orthorhombic BiNbO$_4$
functional: HSE06 hybrid DFT
computed electronic band gap: 4.3 eV
measured: band gap = 3.08 eV (powder, diffuse reflectance)

Sc$_4$PSe$_3$ in Cmmm, #65
functional: DFT (PBEsol)
computed electronic band gap: 0.0 eV